First-principles data

1. MgHg4Se5 (I-4m2), (100) surface, 4.3 Å film: r2SCAN electron affinity (EA) 4.2 eV
2. InAlPSb (Cc, no. 9), tellurium dopant on an antimony site, 1 out of 8: PBEsol calculated widest band gap in the vicinity of the Fermi level 0.873 eV, calculated E_LUMO − E_HOMO 0.000 eV
3. HPN2 (P2_12_12_1, no. 19): HSE06 lattice constant a 4.708 Å, b-axis lattice constant 4.733 Å, c 7.027 Å [expt.: a = 4.655, b = 4.659, c = 7.056 Å (synchrotron and neutron powder diffraction, on the paper's own axes)]
4. (0 1 0) RuAgO4 surface (P-1, no. 2), film thickness 4.8 Å: HSE06 (remark: doubtful: it includes the strain energy of another functional's geometry) surface energy per unit area 0.2 J/m²
5. 1T-TiTe2 (P-3m1), Ir substituting for Ti, 1 in 9: r2SCAN (remark: doubtful: it includes the strain energy of another functional's geometry) energy of substitution 1.9 eV
6. Y4O (Pm-3m, no. 221), neutral missing yttrium atom (12-fold site), cell size N_atoms = 35: HSE06 density of states N(E) averaged over approximately EF ± 0.4 eV 0.974 states/eV per atom
7. Sc3SeS2 (Immm), (001) surface, 11.1 Å film: LDA density of states N(E) averaged over approximately EF ± 0.2 eV 0.603 states/eV per atom
8. Zr3CrAl2C2 (P3m1), Fe substituting for Cr, 1 in 4: r2SCAN lattice constant a 3.246 Å, c 14.00 Å, average distance from the dopant site to its 3 nearest neighbors 2.089 Å, relative change in mean atomic volume -0.662 %